Q: What does DFT-r2SCAN give for the Mg-Pt-Cu-Ga compound MgPtCuGa in #216?
A: The average partial charge on magnesium by Bader partitioning is 1.62 e, the average partial charge on platinum by Bader partitioning is -1.76 e, the average partial charge on copper by Bader partitioning is -0.23 e and the average partial charge on gallium by Bader partitioning is 0.36 e.

Q: What does DFT-r2SCAN give for L21 Ni2NbAl (remark: metallic, and in good metals electrons carry most of the heat)?
A: The B/G is 3.27, the v_l is 6.11 km/s, the speed of sound (transverse waves) is 2.85 km/s, the average speed of sound is 3.21 km/s, the Debye temperature (Θ_D) is 405 K and the minimum lattice thermal conductivity κ_min is 1.2 W/(m·K).
In experiments on Ni2NbAl (Fm-3m), the Debye temperature is 280 K (calorimetric, low-temperature specific heat).

Q: What does r2SCAN+rVV10 give for C8H8Ag2N6O11Zn in #2?
A: The average partial charge on silver by Bader partitioning is 0.67 e, the average partial charge on zinc by Bader partitioning is 1.42 e, the average partial charge on carbon by Bader partitioning is 1.12 e, the average partial charge on oxygen by Bader partitioning is -1.25 e, the average partial charge on nitrogen by Bader partitioning is -0.52 e and the average partial charge on hydrogen by Bader partitioning is 0.65 e.

Q: What does r2SCAN+rVV10 shifted to the HSE06 gap give for C10H6Br2Cl2CuF2N2 in #14?
A: The zero-frequency electronic refractive index is 1.81, the clamped-ion dielectric permittivity ε(∞) is 3.26, the index of refraction at 589 nm is 1.85, the static electronic birefringence is 0.257, the Δn(589 nm) is 0.270 and the V_d is 24.

Task: estimate the r2SCAN+U result for Rb2BaCr3F12 in R-3m.
Answer: volume per atom 16.0 Å³ per atom

Task: estimate the r2SCAN+rVV10 result for C7H6BrNO in #19.
Answer: energy above hull (E_hull) 398 meV/atom, E_coh 4.85 eV per atom and volumetric mass density 1.96 g cm⁻³

Q: What does DFT-HSE06 give for TiNb2Se6 in C2/m?
A: The computed band gap E_g is 0.00 eV.

Task: estimate the DFT-r2SCAN result for NiIrZnSn in F-43m.
Answer: μ_Ni 0.10 μ_B and μ_Ir 0.06 μ_B

Q: What does DFT-r2SCAN give for the Ba-Sr-Al-Sn compound Ba2SrAl2Sn2 in #71?
A: The elastic shear modulus is 21.7 GPa, the Young's modulus of elasticity is 53.5 GPa, the Poisson's ratio (μ) is 0.23, the volumetric mass density is 4.46 g cm⁻³, the hydrostatic bulk modulus is 33.0 GPa and the universal anisotropy index A^U is 0.42.

Task: estimate the DFT-r2SCAN result for Ca3Ga9Ge2 in Immm.
Answer: volume per atom 20.0 Å³ per atom

Q: What does DFT-r2SCAN give for BaZnIn2Sn in Imm2?
A: The number of electrons in occupied 5p states per In atom is 2.5, the centroid of the occupied In 5p PDOS (E_F = 0) is -2.88 eV, the number of electrons in occupied 5s states per Sn atom is 1.5, the centroid of the occupied Sn 5s PDOS (E_F = 0) is -7.22 eV, the number of electrons in occupied 5p states per Sn atom is 3.1 and the centroid of the occupied Sn 5p PDOS (E_F = 0) is -2.82 eV.

Task: estimate the DFT-r2SCAN result for C20H14F4I2N4O2 in #2.
Answer: r2SCAN gap without SOC 3.40 eV

Task: estimate the DFT-r2SCAN result for SrCuPuS3 (strontium copper plutonium sulfide) in #63.
Answer: number of electrons in occupied 3d states per Cu atom 9.7, occupied Cu 3d band centre relative to the VBM -2.73 eV, number of electrons in occupied 6d states per Pu atom 2.2, number of electrons in occupied 5f states per Pu atom 5.4, occupied Pu 5f band centre relative to the VBM -0.88 eV and number of electrons in occupied 3p states per S atom 4.9

Task: estimate the DFT-r2SCAN result for Y2RuIr3P4 (yttrium ruthenium iridium phosphide) in #115.
Answer: average interband dielectric loss factor ε″ over the 800–2500 nm band 19

Q: What does DFT-r2SCAN give for Ni2Cu2AuZn2 in C2/m?
A: The intensity reflection coefficient at 450 nm is 60 %, the intensity reflection coefficient at 550 nm is 59 %, the intensity reflection coefficient at 633 nm is 58 % and the intensity reflection coefficient at 650 nm is 59 %.

Task: estimate the r2SCAN+rVV10 result for Rb3InS3 in C2/m.
Answer: elastic tensor component C11 46.4 GPa, elastic tensor component C12 10.0 GPa, elastic tensor component C13 20.7 GPa, elastic tensor component C22 27.8 GPa, elastic tensor component C23 16.9 GPa and elastic tensor component C33 31.7 GPa